Calculated properties

formula	space group	system	lab value	theory	result
Ag7Pt3	Amm2	-	-	MACE-MPA-0 (machine-learned potential)	K0 113 GPa
Bi2Sb2Te3	R-3m	-	-	LDA	K0 44 GPa
GeSe2	P4_12_12	-	-	r2SCAN	directional harmonic mean hole mass ⟨1/mh*⟩⁻¹ 0.674 m_0
Co2Ni3Pt2	R-3m	uniaxial strain ε = -3.6% along [1-100]	-	PET-OMat-S (machine-learned potential)	E_strain 15.04 meV per atom; uniaxial normal stress (compression negative) -10.67 GPa
C11H15CuCl2N2O2	P1	P = 4 GPa	-	r2SCAN+D3(BJ)	unit-cell edge length a 5.522 Å; lattice constant b 5.892 Å; c-axis length 9.199 Å; mass per unit volume 2.088 g/cm³; mean nearest-neighbor separation 1.199 Å; longest H bond length in the first coordination shell 1.096 Å
C16H4I4N4	P-1	P = 1.5 GPa	-	HSE12s	computed E_gap 1.7 eV
Hg2Mg3S4Se	I-4m2	-	-	HSE03	computed E_gap 2.2 eV
Zr3NiO	Cmcm	-1% uniaxial strain along [100]	-	PBEsol	volume 16 Å³ per atom
AlGa2Ni6	C2/m	-	-	PBEsol	volume 11 Å³ per atom
MoSe8Ti2Zr	C2/m	biaxial ε∥ = +1.5%, (100) plane	-	r2SCAN+rVV10	net magnetic moment μ 0.2 μB per atom
Pt3Se4Te2	Cm	at 6 GPa	-	r2SCAN+D3(BJ)	unit-cell edge length a 11.62 Å; lattice constant b 3.819 Å; c-axis length 8.140 Å; mass per unit volume 10.64 g/cm³; mean nearest-neighbor separation 2.540 Å; shortest bond length from Pt to its first coordination sphere 2.496 Å
CaF2	P6_3/mmc	P = 12 GPa	CaF2 (Fm-3m) at ambient pressure: volume = 13.50 Å³/atom (100 K, diffraction)	SevenNet-0 (machine-learned potential)	volume 11 Å³ per atom